| crystal | symmetry | case | measured | theory | remark | result |
|---|---|---|---|---|---|---|
| triclinic WSeTe | P1, No. 1 | - | - | rev-vdW-DF2 | doubtful: two programs disagree under rev-vdW-DF2 | ΔE relative to the C2/m configuration 45.13 meV/atom |
| tetragonal Ir4Ta4CaBa3 | I4mm, No. 107 | uniaxial strain ε = +0.8% along [100] | - | r²SCAN | - | mean atomic volume 27 Å3/atom |
| Mn3Se4 | Fd-3m | - | - | GGA-PBEsol | - | net spin moment 0.4 μ_B/atom |
| tetragonal CuPt4Ni3 | P4/mmm, No. 123 | 10 GPa | - | DFT-LDA | - | electronic DOS in a window of about ±0.2 eV centered on the Fermi energy 1.552 states/eV per atom; spin polarisation in the vicinity of the Fermi level -19.11 %; largest local magnetic moment (spin contribution) 0.466 μ_B |
| rhombohedral Hf2Si5C7 | R3m, No. 160 | - | - | GGA-PBEsol | - | mean atomic volume 12 Å3/atom |
| orthorhombic GaScYN3 | Imm2, No. 44 | 10 GPa | - | LAK | - | harmonic average of the effective mass of holes over crystal directions 0.516 mₑ |
| monoclinic RuPbO3 | P21/m, No. 11 | 8 GPa | - | MACE-MPA-0+D3(BJ) (machine-learned potential) | - | mean atomic volume 12 Å3/atom |
| tetragonal In4Ir5Hf | P4/mmm, No. 123 | - | - | PET-OMat-S (machine-learned potential) | - | single-crystal elastic constant C44 73.37 GPa; Poisson's ratio νH in the Hill approximation 0.338; isotropic aggregate VP 4.127 km s⁻¹; shear sound speed (polycrystalline) 2.040 km s⁻¹; Debye temperature (elastic) 263.5 K |
| rhombohedral Al2InNi4Y | R-3m, No. 166 | - | - | r²SCAN | - | formation enthalpy -0.4 eV atom⁻¹ |
| monoclinic Pd7Pt3Fe2 | C2/m, No. 12 | - | - | PBEsol+SOC | - | net spin moment 0.7 μ_B/atom |
| hexagonal NiY2Ge3 | P6/mmm, No. 191 | (11-20) biaxial strain, ε = -3% | - | r²SCAN | - | cell length a 8.007 angstrom; unit cell dimension c 3.958 angstrom; density 6.713 g/cc; avg. NN distance rNN 2.501 angstrom; minimum distance from Y to its nearest neighbors 2.980 angstrom; longest center-to-vertex distance in the Y coordination polyhedron 3.155 angstrom |
| orthorhombic Mg3SSe2 | Immm, No. 71 | - | - | MS0 | doubtful | harmonic average of the effective mass of holes over crystal directions 0.758 mₑ |
| PbHg3S4 | P-43m | - | - | BLYP | - | single-crystal elastic constant C44 9.49 GPa; Poisson's ratio νH in the Hill approximation 0.395; isotropic aggregate VP 2.778 km s⁻¹; shear sound speed (polycrystalline) 1.157 km s⁻¹; Debye temperature (elastic) 123.8 K |
| rhombohedral P | R-3m, No. 166 | - | P (orthorhombic layered black phosphorus, Cmce): band gap 0.3 eV (electrical measurements) | DFT-LDA | - | calculated lowest direct band-gap energy E_dir 2.946 eV |
| PdNiPtSi2 | Pmc21 | -1.2% biaxial strain in the (100) plane | - | GGA-PBEsol | - | calculated E_gap 0.0 eV |
| trigonal Zn6Mg2S5Se3 | P3m1, No. 156 | - | - | PET-OMat-S (machine-learned potential) | - | mean atomic volume 22 Å3/atom |
| monoclinic C4H6O2 | P21/c, No. 14 | - | - | r2SCAN+D4 | doubtful: the cell isn't fully relaxed | me* 7.35 mₑ |
| monoclinic Rh2CrTe4 | C2/m, No. 12 | -3% (100) biaxial strain, out-of-plane dimension fixed | - | GGA-PBEsol | - | avg. NN distance rNN 2.604 angstrom; minimum distance from Rh to its nearest neighbors 2.585 angstrom; longest center-to-vertex distance in the Rh coordination polyhedron 2.806 angstrom |
| tetragonal TiHfCa3O7 | I4mm, No. 107 | 8 GPa | - | LAK | - | calculated lowest direct band-gap energy E_dir 2.840 eV |
| AgCd2AlSe4 | Cm | - | - | PET-OMat-S (machine-learned potential) | - | formation enthalpy -0.6 eV atom⁻¹ |
| V4Co5Sb5 | I-4 | - | - | r²SCAN | - | harmonic average of the effective mass of holes over crystal directions 1.622 mₑ |
| monoclinic Cs2Te5 | C2/m, No. 12 | - | - | DFT-LDA | doubtful: it includes the strain energy of another functional's geometry | formation enthalpy -0.5 eV atom⁻¹ |
| monoclinic Mg3Ag5 | C2/m, No. 12 | - | - | PET-OMAD-S (machine-learned potential) | - | softest optical mode frequency at q = 0 (negative if unstable) 69.85 cm-1 |
| triclinic H3CdSI3 | P1, No. 1 | - | - | DFT-LDA | - | calculated lowest direct band-gap energy E_dir 1.911 eV |
| Na2CoSnSe4 | I-4 | - | - | GGA-PBEsol | - | net spin moment 0.0 μ_B/atom |
| tetragonal Al2Rh3Mo | P4/mmm, No. 123 | uniaxial strain ε = -0.75% along [001] | - | r²SCAN | doubtful: the average over energy may be far from the value at the Fermi level itself, and can even change the other way | electronic DOS in a window of about ±0.2 eV centered on the Fermi energy 0.327 states/eV per atom |
| MoFeIr2 | P4/mmm | - | - | MACE-MPA-0 (machine-learned potential) | - | softest optical mode frequency at q = 0 (negative if unstable) 87.25 cm-1 |
| orthorhombic PbSn3Ru2 | Fmm2, No. 42 | - | - | rMS-RPBEl | - | formation enthalpy -0.1 eV atom⁻¹ |
| Ti3Nb2V2N7 | R3m | +1.5% biaxial strain in the (0001) plane | - | GGA-PBEsol | - | mean atomic volume 10 Å3/atom |
| Sn4Pb2S3Te3 | P3m1 | - | - | r²SCAN | - | formation enthalpy -0.4 eV atom⁻¹ |
| monoclinic Mo3Se2S2Te2 | Cm, No. 8 | 4.5 GPa | - | rVV10 | doubtful | me* 0.61 mₑ |
| monoclinic C4H4O2 | P21, No. 4 | 0.5 GPa | C4H4O2 (P21) at ambient pressure: volume 10.86 Å³/atom (298 K, diffraction) | r2SCAN+D3(BJ) | - | mean atomic volume 9 Å3/atom |